Simulation summary

PdCoSe2 [R-3m, rhombohedral], (0001) in-plane biaxial strain of -2.4% by PBE -> a 3.308 angstrom, lattice parameter c 22.73 angstrom, crystal density 7.476 g/cm³, mean NN distance 2.367 angstrom, distance from palladium to the closest atom in its first coordination shell 2.421 angstrom, distance from Pd to its farthest first-shell neighbor 2.421 angstrom
HfWS2Se2 [P3m1], at 2 GPa by PBE+D3(BJ) -> a 3.361 angstrom, lattice parameter c 24.20 angstrom, crystal density 8.196 g/cm³, mean NN distance 2.511 angstrom, distance from hafnium to the closest atom in its first coordination shell 2.493 angstrom, distance from Hf to its farthest first-shell neighbor 2.638 angstrom
Sc2V2PtCu [P4/mmm], at 4 GPa by PBEsol -> a 3.031 angstrom, lattice parameter c 10.12 angstrom, crystal density 8.046 g/cm³, mean NN distance 2.688 angstrom, distance from copper to the closest atom in its first coordination shell 2.756 angstrom, distance from Cu to its farthest first-shell neighbor 3.031 angstrom
PI3 [R-3, rhombohedral], external pressure of 2 GPa by r2SCAN+D3(BJ) -> a 6.838 angstrom, lattice parameter c 19.98 angstrom, crystal density 5.070 g/cm³, volumetric strain -14.87 % [experiment: PI3 (hexagonal, P63) at ambient pressure: density 4.18 g/cm³ (X-ray density)]
Ga3PAs2 [P6_3mc, hexagonal] by PBEsol -> a 3.935 angstrom, lattice parameter c 19.48 angstrom, crystal density 4.959 g/cm³, mean NN distance 2.401 angstrom
2H-WSe2 [P63/mmc] by rVV10 -> a 3.345 angstrom, lattice parameter c 13.11 angstrom, crystal density 8.940 g/cm³, mean NN distance 2.568 angstrom [experiment: a = 3.286 Å (2H), density 9.32 g/cm³]
CdZnAl4O8 [Cm, monoclinic] by PBEsol -> a 17.52 angstrom, unit cell dimension b 3.077 angstrom, lattice parameter c 5.354 angstrom, crystal density 4.785 g/cm³, mean NN distance 1.912 angstrom, conventional unit-cell parameter β 95.75 degrees
SiO2 [Ama2, orthorhombic], (100) in-plane biaxial strain of -1% by PBEsol -> a 8.366 angstrom, unit cell dimension b 8.771 angstrom, lattice parameter c 4.978 angstrom, crystal density 2.185 g/cm³, mean NN distance 1.619 angstrom, distance from silicon to the closest atom in its first coordination shell 1.619 angstrom [experiment: unstrained SiO2 (hexagonal): density 2650 kg/m³, or 2.65 g/cm³ (298 K)]
HfTi4N5 [Immm, orthorhombic] by PBE -> a 3.054 angstrom, unit cell dimension b 4.321 angstrom, lattice parameter c 15.27 angstrom, crystal density 7.253 g/cm³, mean NN distance 2.133 angstrom, distance from nitrogen to the closest atom in its first coordination shell 2.116 angstrom
PbSiGe2 [Pmm2, orthorhombic], uniaxially strained by -0.8% along [100] by PBEsol -> a 4.117 angstrom, unit cell dimension b 4.193 angstrom, lattice parameter c 6.005 angstrom, crystal density 6.096 g/cm³, mean NN distance 2.513 angstrom, distance from silicon to the closest atom in its first coordination shell 2.455 angstrom
FeLa2BiO6 [R-3], -0.8% uniaxial strain along [1-100] by r2SCAN -> a 5.975 angstrom, lattice parameter c 13.94 angstrom, crystal density 7.337 g/cm³, mean NN distance 2.128 angstrom, distance from oxygen to the closest atom in its first coordination shell 2.026 angstrom, distance from O to its farthest first-shell neighbor 2.046 angstrom
Sr3Zr3Co2Ni2 [Cm], +0.5% biaxial strain in the (100) plane by PBEsol -> a 14.26 angstrom, unit cell dimension b 3.620 angstrom, lattice parameter c 9.974 angstrom, crystal density 5.575 g/cm³, mean NN distance 2.578 angstrom, distance from strontium to the closest atom in its first coordination shell 2.922 angstrom
MnNbAs2 [P-3m1, trigonal] by PBEsol -> a 3.413 angstrom, lattice parameter c 6.267 angstrom, crystal density 7.820 g/cm³, mean NN distance 2.472 angstrom, distance from manganese to the closest atom in its first coordination shell 2.424 angstrom, distance from Mn to its farthest first-shell neighbor 2.424 angstrom
MoSSe, two-dimensional crystal by PBEsol -> a 3.202 angstrom, unit cell dimension b 11.07 angstrom, mean NN distance 2.430 angstrom, thickness excluding van der Waals radii 3.506 angstrom, distance from sulfur to the closest atom in its first coordination shell 2.380 angstrom, distance from S to its farthest first-shell neighbor 2.394 angstrom
Sn3SiO8 [Immm, orthorhombic], ordered Imm2 structure by PBEsol -> a 6.157 angstrom, unit cell dimension b 6.564 angstrom, lattice parameter c 6.552 angstrom, crystal density 6.424 g/cm³, mean NN distance 1.906 angstrom
LiNO3 [R-3c] by PBE -> a 4.754 angstrom, lattice parameter c 15.39 angstrom, crystal density 2.281 g/cm³, mean NN distance 1.450 angstrom [experiment: a = 4.692, c = 15.215 Å (single crystal, single-crystal X-ray diffraction), density 2.38 g/cm³ (298 K)]